compound, space group, system, observed, method, calculated bandgap [eV]
stibnite Sb2S3, Pnma, -, "band gap 1.7 eV (orthorhombic, 300 K)", HSE06@PBE, 1.83
Ni2AlSb, Pmn21, "(100) surface, 5.8 Å film", -, PBE, 0.00
orthorhombic Ge2PdPt (010), No. 26, 6.2 Å slab, -, AM05, 0.00
SnBiSbTe4, R3m, "sheet, 2 layers", -, PBE0, 1.25
zinc-blende mercury(II) selenide (110), No. 216, 4.3 Å slab, bulk HgSe (F-43m): band gap 0.0 eV (zero-gap material), LDA, 1.19
monoclinic Mo3Te8Ti, No. 6, "nanosheet, 1-layer slab", -, r2SCAN+rVV10, 0.00
Ni6Ge2P, P-62m, "(10-10) surface, 21.2 Å film", -, PBEsol, 0.00
tetragonal ordered Si0.25Ge0.75, No. 115, -, -, PBE, 0.29
Ga2PSb, P3m1, -, -, PBEsol, 0.00
MnAs, Pnma, -, "MnAs (P63/mmc): band gap 0 eV (metallic, no gap)", LDA, 0.00
monoclinic ordered BiSbS0.5Te0.5Se2, No. 6, -, -, PBE0@PBE, 1.06
MgZnO2, R-3m, -, "MgZnO2 (alloy, P63mc): band gap 4.5 eV (film)", HSE06@PBE, 4.47
orthorhombic ordered Sn0.5Ge0.5O2, No. 65, -, -, PBE, 1.00
tetragonal AlAs2Ga2P (100), No. 119, 7.9 Å slab, -, HSE06@PBE, 1.75
monoclinic ordered NbS0.75SeTe0.25, No. 8, -, -, HSE06, 0.00
GaAl2AsSb2, Imm2, "(010) surface, 12.7 Å film", -, rSCAN, 0.72